Calculated properties

Within DFT (LDA), cubic PbF₂ (at 20 GPa) is found to have a volume of 14 Å^3/atom. In experiments on PbF2 (Fm-3m) at ambient pressure, the volume is 17.38 Å³/atom (diffraction).

trigonal NaGe₂ (space group P-3m1) was studied in DFT-PBEsol, where its volume equals 23 Å^3/atom.

Within rev-vdW-DF2, perovskite TaKO₃ (+1.5% biaxial strain in the (001) plane) is found to have a volume of 13 Å^3/atom. In experiments on unstrained TaKO3 (Pm-3m), the volume is 12.69 Å³/atom (298 K, diffraction).

Within WC, tetragonal In (space group I4/mmm) is found to have a volume of 26 Å^3/atom. Experiment gives it a volume of 25.49 Å³/atom (diffraction).

B2 AgSc (space group Pm-3m) was studied in DFT-PBE, where its volume equals 20 Å^3/atom. Measurements on AgSc (Pm-3m) find a volume of 19.86 Å³/atom (diffraction).

Within DFT-PBEsol, ScAlN2 (space group P3m1) (+2.4% biaxial strain in the (0001) plane) is found to have a volume of 12 Å^3/atom.

cubic Na₂O (space group Fm-3m) (at 10 GPa) was studied in DFT-PBEsol, where its volume equals 12 Å^3/atom. Measurements on Na2O (Fm-3m) at ambient pressure find a volume of 14.25 Å³/atom (diffraction).

cubic AlB₃N₄ (space group P-43m) was studied in vdW-DF, where its volume equals 7 Å^3/atom.